Computed values

According to PET-OMat-S (machine-learned potential), InGa<sub>2</sub>As<sub>2</sub>Sb in Imm2, #44 (+1% biaxial strain in the (001) plane) (remark: without LO-TO splitting) has a highest-frequency Γ mode without LO–TO splitting of 236 cm⁻¹.
According to DFT (LDA), a free-standing 2D crystal of GeP (-0.5% biaxial strain in its plane) has an ionization potential of 5.8 eV.
According to DFT-PBE, cubic BaFeO<sub>3</sub> (no spin) has a volume of 12 Å³/atom. As measured, BaFeO3 (R3m) has a volume of 13.08 Å³/atom (293 K, diffraction).
According to HSE06@PBE, ordered WSe<sub>1.75</sub>Te<sub>0.25</sub> in Pm, #6 (-0.8% biaxial strain in the (001) plane) has a computed band gap E<sub>g</sub> of 1.4 eV.
According to DFT-PBE, NbWTaSi6 in Fmm2 has an electronic DOS in a window of about ±0.2 eV centered on the Fermi energy of 0.259 states/eV per atom.
At the PET-OMAD-S (machine-learned potential) level, MgPb3S2Se2 in Cm shows a G<sub>Hill</sub> of 25.88 GPa and a Young's modulus (Voigt–Reuss–Hill average) of 66.53 GPa.
According to MACE-MPA-0 (machine-learned potential), HfNb<sub>3</sub>Ge<sub>4</sub> in Pmmn, #59 has a compression modulus of 159 GPa.
According to PET-OMat-S (machine-learned potential), GeSi7 in R3 (-1.5% biaxial strain in the (0001) plane) has an energy relative to the unstrained structure of 4.342 meV atom⁻¹ and an average in-plane stress (tensile positive) of -2.580 GPa.
At the optB88-vdW level, α-BiI shows a computed E<sub>g</sub> (direct) of 0.692 eV. As measured, it has a band gap of 0.17 eV (roughly, a direct gap, at 80 K, by angle-resolved photoemission, on a single crystal).
At the PBE+D3(BJ) level, Ge<sub>2</sub>CO<sub>2</sub> in I-4m2, #119 (+0.5% biaxial strain in the (001) plane) shows a perpendicular strain ε<sub>⊥</sub> along the (001) normal of -0.787 %.
At the DFT-PBE level, MnFeAlSb in P2<sub>1</sub>, #4 (+1.5% uniaxial strain along [001]) shows a longest Al–neighbour distance in the first coordination sphere of 3.148 angstrom and an average strain perpendicular to the loading direction of -0.337 %.
At the LAK level, GeSnO2 in Cmc21 (remark: doubtful: it includes the strain energy of another functional's geometry) shows a formation energy from the elements of -1.2 eV atom⁻¹.
According to DFT (LDA), Pb<sub>2</sub>NbSnO<sub>6</sub> in P4/mmm, #123 has an electronic DOS in a window of about ±0.2 eV centered on the Fermi energy of 0.336 states/eV per atom.
At the DFT-PBEsol level, YSc<sub>3</sub>InN<sub>5</sub> in Cm, #8 (-1% biaxial strain in the (010) plane) shows a directionally averaged hole effective mass (harmonic mean) of 0.583 m_e, an energy relative to the unstrained structure of 3.378 meV atom⁻¹ and an average in-plane stress (tensile positive) of -4.321 GPa.
At the DFT-PBE level, Hg4GeS6 in Cc (+0.75% biaxial strain in the (001) plane) shows a volume of 26 Å³/atom.
At the GW (G₀W₀@LDA) level, zinc-blende ZnO (+3% uniaxial strain along [111], other dimensions held) shows a computed band gap E<sub>g</sub> of 2.0 eV. When unstrained ZnO (zinc blende, F-43m) is measured, the band gap is 3.27 eV.
According to GFN1-xTB (tight binding), AlB<sub>7</sub>As<sub>8</sub> in Imm2, #44 (remark: without LO-TO splitting) has a highest-frequency Γ mode without LO–TO splitting of 1067 cm⁻¹.
According to DFT-PBEsol, ScInAl<sub>2</sub>N<sub>4</sub> in P-42m, #111 (on the lattice of ScGaAl2N4) (remark: without LO-TO splitting) has a highest-frequency Γ mode without LO–TO splitting of 716 cm⁻¹.
According to DFT (LDA), hcp Al (+4.5% shear strain between [1-100] and [11-20]) (remark: without LO-TO splitting) has a highest-frequency Γ mode without LO–TO splitting of 312 cm⁻¹.
At the DFT-PBE level, In<sub>3</sub>P<sub>2</sub>As in I-4m2, #119 shows an elastic constant C<sub>44</sub> of 37.94 GPa, a VRH Poisson's ratio of 0.277, an empirical Vickers hardness estimate of 4.358 GPa, a polycrystalline longitudinal sound velocity of 4.395 km s⁻¹, a shear sound speed (polycrystalline) of 2.439 km s⁻¹ and a Debye temperature from elastic constants of 268.1 K.
At the PBE+D3(BJ) level, Cs<sub>2</sub>HgInBr<sub>6</sub> in P4/mmm, #123 (remark: doubtful: it includes the strain energy of another functional's geometry) shows a formation energy from the elements of -1.3 eV atom⁻¹.
At the optB88-vdW level, SrCaPI in Pmm2, #25 shows a volume of 42 Å³/atom.
At the DFT-r2SCAN level, TaN in I4<sub>1</sub>md, #109 (-1% biaxial strain in the (001) plane) shows a directionally averaged hole effective mass (harmonic mean) of 0.180 m_e, an energy relative to the unstrained structure of 6.246 meV atom⁻¹ and an average in-plane stress (tensile positive) of -9.147 GPa.
At the DFT-r2SCAN level, VW2MoSi8 in P2/m (-1% biaxial strain in the (010) plane) shows an electronic DOS in a window of about ±0.4 eV centered on the Fermi energy of 0.234 states/eV per atom, an energy relative to the unstrained structure of 4.972 meV atom⁻¹ and an average in-plane stress (tensile positive) of -6.132 GPa.